Computed values

We ran HSE06 on BaNbO(IO3)5 (Cc) and found that its calculated E_g (direct) is 4.26 eV. When BaNbO(IO3)5 (Cc) is measured, the band gap is 3.64 eV.
We ran r2SCANh on rocksaline WMgN2 and found that its calculated E_g (direct) is 2.41 eV, its calculated E_g (with SOC) is 1.61 eV, its D_calc is 10.21 g/cc and its ΔE vs. competing phases is -214 meV atom⁻¹.
When CrF2 (P21/c) is calculated with r2SCAN+U, the calculated E_g (direct) is 2.31 eV.
We ran r2SCAN+rVV10 on V2PbO5 (Pmmn) and found that its calculated E_g (direct) is 1.28 eV.
When MnZnS2 (P3m1) is calculated with r2SCAN, the calculated E_g (direct) is 2.29 eV.
We ran HSE06 on Mg2PbAs2 (P-3m1) and found that its calculated E_g (direct) is 0.88 eV.
We ran HSE06 on Cu2Na4Se3 (I4/mmm) and found that its calculated E_g (direct) is 1.45 eV, its D_calc is 3.79 g/cc and its ΔE vs. competing phases is 108 meV atom⁻¹.
We ran HSE06 on WNb2Ba4O12 (R3m) and found that its calculated E_g (direct) is 4.18 eV.
We ran r2SCAN on HfPbF6 (R-3m) and found that its calculated E_g (direct) is 6.28 eV.
We ran HSE06 on scheelite WSrO4 and found that its calculated E_g (direct) is 6.06 eV and its calculated E_g (with SOC) is 6.02 eV.
When Pt2LiSe3 (R-3m) is calculated with HSE06, the calculated E_g (direct) is 1.25 eV.
We ran r2SCAN on Au2ICl3 (Cc) and found that its calculated E_g (direct) is 1.10 eV.
When CdCa2As2 (Cmc21) is calculated with HSE06, the calculated E_g (direct) is 1.55 eV, the D_calc is 4.43 g/cc and the ΔE vs. competing phases is -55 meV atom⁻¹. Measurements on it find a band gap of 1.0 eV (UV/vis absorption).
When Mg4KSb3 (R-3m) is calculated with HSE06, the calculated E_g (direct) is 1.36 eV.
We ran HSE06 on Cu2K3O4 (Cmcm) and found that its calculated E_g (direct) is 2.26 eV and its D_calc is 3.40 g/cc.
We ran HSE06 on SrIBr (Pbcm) and found that its calculated E_g (direct) is 4.82 eV. Experiment gives SrIBr (Pnma) an optical gap of 5.7 eV (78 K).
We ran HSE06 on TaRbCl6 (Fm-3m) and found that its calculated E_g (direct) is 4.19 eV.
We ran HSE06 on Ti2GeO6 (C2) and found that its calculated E_g (direct) is 4.83 eV and its D_calc is 4.43 g/cc.
We ran r2SCANh on Li3B13N14 (P21) and found that its calculated E_g (direct) is 4.66 eV, its D_calc is 2.03 g/cc and its ΔE vs. competing phases is 34 meV atom⁻¹.
When AuCl (Ibam) is calculated with r2SCAN, the calculated E_g (direct) is 2.55 eV.
We ran HSE06 on NbScO4 (I41md) and found that its calculated E_g (direct) is 4.36 eV. When NbScO4 (monoclinic wolframite-type, P2/c) is measured, the band gap is 4.8 eV (powder, UV-vis diffuse reflectance).
We ran r2SCAN on rhombohedral Pb3P2O8 and found that its calculated E_g (direct) is 3.96 eV.
We ran HSE06 on NbTl3O4 (Imm2) and found that its calculated E_g (direct) is 3.68 eV.
We ran r2SCANh on ScCuS2 (P3m1) and found that its calculated E_g (direct) is 2.46 eV, its D_calc is 3.94 g/cc and its ΔE vs. competing phases is -28 meV atom⁻¹. Experiment gives ScCuS2 (P3m1) a smallest direct gap of 2.3 eV (optical absorption).